fluorite-type SrCl2 [Fm-3m], -2% biaxial strain in the (001) plane by GGA-PBE → volume 28.2 Å³/atom; vs experiment: unstrained SrCl2 (Fm-3m): volume 28.23 Å³/atom (diffraction)
W2S3Te [Pmn21] by PBE+D3(BJ) → hole mass (harmonic mean over directions) 0.825 m_e, shear modulus (Hill average) 45.47 GPa, Young's modulus (Hill average) 108.6 GPa, Poisson's ratio (Hill average) 0.194
NaY2ScS4 [C2/m], -1.5% uniaxial strain along [010] by GGA-PBE → volume 20.4 Å³/atom
2H-SiC [P63mc], started as wurtzite by GW (G0W0@PBE) → calculated smallest direct gap 4.978 eV; vs experiment: SiC (cubic, F-43m): smallest direct gap 6.0 eV (300 K)